{"compound": "HfZrC2", "space_group": "Imma, no. 74", "method": "RPBE", "N(E) within ~0.4 eV of EF [states/eV per atom]": 0.151}
{"compound": "SnGe2Si", "space_group": "Cm", "system": "R3m order with 25% unlike pairs", "method": "PBE", "N(E) within ~0.4 eV of EF [states/eV per atom]": 0.064, "energy per atom referenced to the Cm-ordered phase with 62% unlike pairs [meV atom⁻¹]": 14.49}
{"compound": "CaTi2O4", "space_group": "Cmcm, no. 63", "system": "+0.8% uniaxial strain along [010]", "method": "PBE", "N(E) within ~0.4 eV of EF [states/eV per atom]": 0.417, "total energy per atom referenced to zero strain [meV atom⁻¹]": 0.438, "uniaxial stress σ (positive in tension) [GPa]": 1.724}
{"compound": "PbSi3C2Ge2", "space_group": "P3m1, no. 156", "system": "on the lattice of SnSi3C2Ge2", "method": "r2SCAN", "N(E) within ~0.4 eV of EF [states/eV per atom]": 0.229}
{"compound": "Ca4SbNbS8", "space_group": "C2/m, no. 12", "method": "revPBE", "N(E) within ~0.4 eV of EF [states/eV per atom]": 0.208}
{"compound": "TaW3S6Te2", "space_group": "P-6m2, no. 187", "system": "-1.5% biaxial strain in the (0001) plane", "method": "PBE+D3(BJ)", "N(E) within ~0.4 eV of EF [states/eV per atom]": 0.208, "total energy per atom referenced to zero strain [meV atom⁻¹]": 7.573, "⟨σ∥⟩ (tension positive) [GPa]": -4.092}
{"compound": "CoNi3Si8", "space_group": "C2/m, no. 12", "system": "+1.2% shear strain between [010] and [100]", "method": "LDA", "N(E) within ~0.4 eV of EF [states/eV per atom]": 0.188, "total energy per atom referenced to zero strain [meV atom⁻¹]": 0.382, "shearing stress [GPa]": 0.787}
{"compound": "TiMo3Co8", "space_group": "P-4m2, no. 115", "method": "PBEsol", "N(E) within ~0.4 eV of EF [states/eV per atom]": 1.591, "spin polarization ratio near the Fermi energy [%]": -11.01, "max. atomic spin moment ms [μ_B]": 0.499}
{"compound": "Pb2Si4C3Ge3", "space_group": "P3m1, no. 156", "system": "on the lattice of Sn2Si4C3Ge3", "method": "PBEsol", "N(E) within ~0.4 eV of EF [states/eV per atom]": 0.132}
{"compound": "CuInSnO4", "space_group": "Pmc2_1, no. 26", "system": "at 2.5 GPa", "method": "TPSS", "N(E) within ~0.4 eV of EF [states/eV per atom]": 0.192}
{"compound": "W2HfVS8", "space_group": "Pmm2, no. 25", "method": "PBE+D3(BJ)", "N(E) within ~0.4 eV of EF [states/eV per atom]": 0.465}
{"compound": "La2Mn3Ir3Ge4", "space_group": "P2/m, no. 10", "system": "+1.5% biaxial strain in the (001) plane", "method": "PBEsol", "N(E) within ~0.4 eV of EF [states/eV per atom]": 0.658, "spin polarization ratio near the Fermi energy [%]": -39.68, "max. atomic spin moment ms [μ_B]": 2.582, "⟨σ∥⟩ (tension positive) [GPa]": 3.735}
{"compound": "KCo2In9", "space_group": "P6/mmm", "system": "at 1 GPa", "method": "vdW-DF", "N(E) within ~0.4 eV of EF [states/eV per atom]": 0.456}
{"compound": "ZrTa2C3", "space_group": "C2/m", "system": "Immm order", "method": "PBEsol", "N(E) within ~0.4 eV of EF [states/eV per atom]": 0.293}
{"compound": "Ga4Al2Sb2PN3", "space_group": "Pm", "system": "+1.6% uniaxial strain along [001]", "method": "PBEsol", "N(E) within ~0.4 eV of EF [states/eV per atom]": 0.222, "uniaxial stress σ (positive in tension) [GPa]": 1.911}
{"compound": "Ti4CrN3", "space_group": "P6_3/mmc, no. 194", "system": "on the lattice of Ti4AlN3", "method": "PBEsol", "N(E) within ~0.4 eV of EF [states/eV per atom]": 0.576, "spin polarization ratio near the Fermi energy [%]": 4.01, "max. atomic spin moment ms [μ_B]": 2.389}
{"compound": "Si7C6Ge", "space_group": "R3m", "system": "at 8 GPa", "method": "GFN1-xTB (tight binding)", "N(E) within ~0.4 eV of EF [states/eV per atom]": 0.167}
{"compound": "Zr2WMoS8", "space_group": "P3m1, no. 156", "method": "vdW-DF-C09", "remark": "doubtful", "N(E) within ~0.4 eV of EF [states/eV per atom]": 0.163}
{"compound": "TiWCN", "space_group": "Cm, no. 8", "method": "LDA (VWN)", "N(E) within ~0.4 eV of EF [states/eV per atom]": 0.412}
{"compound": "CaMgCuS3", "space_group": "P-62c", "method": "WC", "remark": "doubtful", "N(E) within ~0.4 eV of EF [states/eV per atom]": 0.515}
{"compound": "TaWCN", "space_group": "P-6", "method": "LDA (VWN)", "N(E) within ~0.4 eV of EF [states/eV per atom]": 0.158}
{"compound": "TaRuO4", "space_group": "P21/c", "method": "PBEsol", "remark": "doubtful", "N(E) within ~0.4 eV of EF [states/eV per atom]": 0.562, "spin polarization ratio near the Fermi energy [%]": -13.86}
{"compound": "Ti2V3MoN6", "space_group": "P3m1, no. 156", "system": "at 15 GPa", "method": "PBEsol", "N(E) within ~0.4 eV of EF [states/eV per atom]": 0.641}
{"compound": "LaMnSi", "space_group": "P4/nmm, no. 129", "system": "spins alternating (110) planes", "method": "PBEsol", "N(E) within ~0.4 eV of EF [states/eV per atom]": 1.015, "max. atomic spin moment ms [μ_B]": 1.698, "ΔE vs. FM start [meV per Mn atom]": 39.75, "experimental value": "LaMnSi (P4/nmm): ordered moment = 3.27 μB (powder, for Mn, 1.4 K, neutron diffraction)"}